Within DFT-PBEsol, trinickel boride (Ni3B) (Pnma) (under 3 GPa pressure) is found to have a volume of 9.0 Å³/atom. In the lab, Ni3B (Pnma) at ambient pressure shows a volume of 9.48 Å³/atom (293 K, diffraction).

Within PET-OMAD-S (machine-learned potential), NbP (I41md) (-2% uniaxial strain along [110]) is found to have a lowest optical phonon at the zone centre (negative if imaginary) of 171.2 cm⁻¹.

Within DFT-PBEsol, HfVO4 (P2_1/c) (uniaxial [010] strain of -0.8%) is found to have a net moment of 0.17 μB/atom.

Within DFT (LDA), Ir4CoCu4Al7 (Cmm2) is found to have an energy of formation of -0.54 eV/atom.

Heusler Co2MnSb (Fm-3m) was studied in DFT-PBE, where its mean Fermi velocity equals 4.196 10⁵ m/s and its largest spin moment on one atom equals 3.337 μB.

Within r²SCAN+rVV10, HfPtSi4 (Amm2) (under 4 GPa pressure) is found to have a volume of 14.7 Å³/atom.

Within MACE-MPA-0 (machine-learned potential), CaCdGe (P-62m) is found to have an energy of formation of -0.49 eV/atom.

In2GaN2Sb (P3m1) was studied in DFT (LDA), where its density of states within about 0.2 eV of the Fermi level equals 0.235 states/eV per atom.

Within DFT-PBEsol, Ge2InSbTe5 (Cm) (at the lattice parameters of Ge2BiSbTe5) is found to have a calculated band gap of 0.00 eV.

Within PBE+U, EuCa2InN3 (Cmcm) is found to have a largest spin moment on one atom of 6.610 μB.

V2H (C222) (-2.4% biaxial strain in the (100) plane) was studied in PET-MAD-S 1.6 (machine-learned potential), where its volume equals 9.5 Å³/atom.

A15 Ta3Au (Pm-3n) (+0.75% biaxial strain in the (001) plane) was studied in PET-OMat-S (machine-learned potential), where its volume equals 18.1 Å³/atom. Measurements on unstrained Ta3Au (Pm-3n) find a volume of 17.78 Å³/atom (diffraction).

Within SevenNet-l3i5 (machine-learned potential), bismuth nickelate (BiNiO3) (R3c) (biaxially strained by +4.5% in the (11-20) plane, cell otherwise fixed) is found to have an energy relative to the unstrained cell of 38.88 meV/atom and a mean in-plane stress, positive in tension of 10.34 GPa.

Within DFT-r2SCAN, Ag5FBr4 (I4/mmm) (at 3 GPa) is found to have a volume of 22.4 Å³/atom.

Within DFT-PBE, lead bromide (PbBr2) (P4_2/mnm) (biaxial ε∥ = +1%, (001) plane) is found to have a mean electronic relative permittivity of 5.045 and a long-wavelength refractive index (mean over directions) of 2.246. In experiments on unstrained PbBr2 (Pnma), the refractive index is 2.53 (white light).

Within GFN1-xTB (tight binding), fluorite-type CoSi2 (Fm-3m) (remark: without LO-TO splitting) is found to have a top optical phonon of 336 cm-1.

Within DFT (LDA), PtSTe (P-6m2) is found to have a density of states within about 0.2 eV of the Fermi level of 0.537 states/eV per atom.

Within GFN1-xTB (tight binding), gallium nitride (GaN) (remark: without LO-TO splitting) is found to have a top optical phonon of 461 cm-1. As measured, it has a highest zone-centre phonon of 692 cm⁻¹ (300 K, inelastic x-ray scattering).

Within DFT-r2SCAN, bismuth dioxide (BiO2) (P4_2/mnm) (uniaxial [001] strain of +1.2%) is found to have a volume of 15.4 Å³/atom. In the lab, unstrained BiO2 (P21/m) shows a volume of 23.80 Å³/atom (298 K, diffraction).

SnGeSeTe (Pmn2_1) ([100] axis strained by +1.5%, remaining dimensions unchanged) was studied in HSE06@PBE, where its calculated band gap equals 0.75 eV.

Within DFT (LDA), γ-germanium nitride is found to have a lattice constant a of 8.184 Å, a density of 6.638 g/cm³, a mean distance to the nearest neighbour of 1.914 Å, a shortest distance from Ge to its first shell of neighbours of 1.888 Å and a longest distance from Ge to its first shell of neighbours of 1.981 Å. As measured, it has a = 8.213 Å (γ, spinel) and a density of 6.57 g/cm³ (γ, spinel).

δ-niobium nitride was studied in DFT-PBEsol, where its elastic constant C44 equals 78.91 GPa, its Poisson's ratio (Hill average) equals 0.322, its longitudinal speed of sound in a polycrystal equals 7.817 km/s, its transverse speed of sound in a polycrystal equals 4.009 km/s and its elastic Debye temperature equals 610.5 K. In experiments on it, the C44 is 117 GPa (295 K, neutron scattering), the Poisson's ratio is 0.26 (sound velocity) and the Debye temperature is 363 K (calorimetric, heat capacity). In experiments on NbN (hexagonal epsilon-NbN, P63/mmc), the longitudinal speed of sound is 8.77 km/s (ceramic, 300 K, ultrasonic interferometry) and the transverse speed of sound is 4.91 km/s (ceramic, 300 K, ultrasonic interferometry).

WV3O8 (C2/m) was studied in DFT-r2SCAN, where its density equals 6.231 g/cm³, its mean distance to the nearest neighbour equals 1.927 Å, its lattice constant a equals 9.235 Å, its lattice constant b equals 5.818 Å, its lattice constant c equals 4.611 Å and its β of the conventional cell equals 90.94 °.

PbCdSSe (Pmm2) was studied in DFT-PBE, where its density equals 6.508 g/cm³, its mean distance to the nearest neighbour equals 2.742 Å, its lattice constant a equals 4.322 Å, its lattice constant b equals 5.747 Å, its lattice constant c equals 4.424 Å and its mean distance from the Cd site to its 6 nearest neighbours equals 3.082 Å.

Within DFT-r2SCAN, hexagonal Gd2O3 (P-3m1) is found to have a volume of 14.2 Å³/atom. In the lab, Gd2O3 (Ia-3) shows a volume of 15.70 Å³/atom (diffraction).

Hf2WMo3N6 (P3m1) (biaxial ε∥ = -2.25%, (0001) plane) was studied in DFT-r2SCAN, where its strain normal to the (0001) plane equals 1.268 %.

rock-salt InN (Fm-3m) was studied in SCAN, where its volume equals 12.5 Å³/atom. Measurements on InN (P63mc) find a volume of 15.39 Å³/atom (diffraction).

HfNbTi2O8 (Pmmm) was studied in optB88-vdW, where its calculated band gap equals 0.00 eV.

Within DFT-PBEsol, Au3In3N2Sb2 (P4mm) is found to have a volume of 20.1 Å³/atom.

Within revTPSS, Zr3WGe3Si5 (P2) is found to have a density of states within about 0.4 eV of the Fermi level of 0.283 states/eV per atom.

Within SevenNet-0+D3(BJ) (machine-learned potential), Cd2ZnTe3 (I-4m2) is found to have a volume of 32.4 Å³/atom.

Within PET-MAD-S 1.6 (machine-learned potential), Zr2N2O (P2_1/m) (biaxial ε∥ = +3%, (001) plane) is found to have an energy relative to the unstrained cell of 28.27 meV/atom and a mean in-plane stress, positive in tension of 11.37 GPa.